DFT results

* ScSeS in C2/m, No. 12: r²SCAN G 34 GPa, modulus of elasticity in tension 89 GPa
* RhTiVO6 in P21: r²SCAN G 69 GPa, modulus of elasticity in tension 182 GPa
* Pt5Ni2Co2 in P4/mmm, No. 123: r²SCAN G 99 GPa, modulus of elasticity in tension 260 GPa
* Sn7TiO16 in Immm, No. 71: r²SCAN G 100 GPa, modulus of elasticity in tension 259 GPa
* RhSbSe in P213, No. 198: r²SCAN+rVV10 G 77 GPa, modulus of elasticity in tension 193 GPa
* Pb3Pd5 in Pmmn, No. 59: r²SCAN G 25 GPa, modulus of elasticity in tension 71 GPa
* Ca3N2 in C2/m, No. 12: r²SCAN G 28 GPa, modulus of elasticity in tension 73 GPa
* CaCuAl in Imma: r²SCAN G 44 GPa, modulus of elasticity in tension 107 GPa
* wurtzite-stannite SnHgAg2S4: r²SCAN+rVV10 G 12 GPa, modulus of elasticity in tension 34 GPa
* Pt2NiCo in P4/mmm, No. 123: r²SCAN G 104 GPa, modulus of elasticity in tension 271 GPa
* VCoCuO4 in Cmcm, No. 63: r²SCAN+U G 47 GPa, modulus of elasticity in tension 128 GPa
* TlNaF4 in P63mc, No. 186: r²SCAN+rVV10 G 24 GPa, modulus of elasticity in tension 64 GPa
* VBiO4 in I41/acd, No. 142: GGA-PBEsol G 31 GPa, modulus of elasticity in tension 83 GPa
* W5MgO16 in Pc, No. 7: r²SCAN+U G 79 GPa, modulus of elasticity in tension 201 GPa
* Sn3Sb2SeI4 in R3m, No. 160: r²SCAN+rVV10 G 11 GPa, modulus of elasticity in tension 28 GPa
* Nb3Ta2BaRbO9 in P4mm, No. 99: r²SCAN G 128 GPa, modulus of elasticity in tension 318 GPa
* Rh48CsTe8 in P2/m, No. 10: r²SCAN+rVV10 G 40 GPa, modulus of elasticity in tension 95 GPa
* wurtzite ZnS: r²SCAN G 35 GPa, modulus of elasticity in tension 92 GPa [expt.: shear modulus 33.3 GPa (single crystal), Young's modulus 87.3 GPa (single crystal)]
* AlFe2B2 MAB phase: r²SCAN G 157 GPa, modulus of elasticity in tension 383 GPa [expt.: shear modulus 107.7 GPa (298 K, mechanical resonance), Young's modulus 264.5 GPa (298 K, mechanical resonance)]
* Ag2Al2TeSe3 in C2: r²SCAN+rVV10 G 16 GPa, modulus of elasticity in tension 44 GPa
* Bi2SrO4 in I4/mmm, No. 139: r²SCAN+rVV10 G 27 GPa, modulus of elasticity in tension 70 GPa
* Al7Sb5Te3 in R3m, No. 160: r²SCAN+rVV10 G 28 GPa, modulus of elasticity in tension 70 GPa
* V2Cr2Tl3KCl10F2 in P1, No. 1: r²SCAN G 10 GPa, modulus of elasticity in tension 26 GPa
* PtSbTe in P213, No. 198: r²SCAN+rVV10 G 45 GPa, modulus of elasticity in tension 119 GPa